First-principles data

- WMoCSi in Pmm2, N substituting for C, under +0.5% of biaxial strain in the (100) plane (on the ordered crystal's own axes), 25% N: DFT-PBE lattice constant a 2.922 Å, lattice constant b 3.075 Å, lattice constant c 5.801 Å, mean distance from the doped site to its 6 nearest neighbours 2.235 Å, change in volume per atom -0.393 %
- Cs2TiCl6 in Fm-3m: DFT-PBEsol lattice constant a 10.18 Å; vs experiment: a = 10.24 Å
- alpha-quartz GeO₂ in P3₁21, no. 152: DFT (LDA) lattice constant a 4.889 Å, lattice constant c 5.627 Å, density 4.475 g/cm³; vs experiment: a = 4.982, c = 5.659 Å (hexagonal), density 4.23 g/cm³ (trigonal, C8 type)
- CdHgSe₂ in Pmn2₁, no. 31: DFT-PBE lattice constant a 4.407 Å, lattice constant b 8.807 Å, lattice constant c 6.228 Å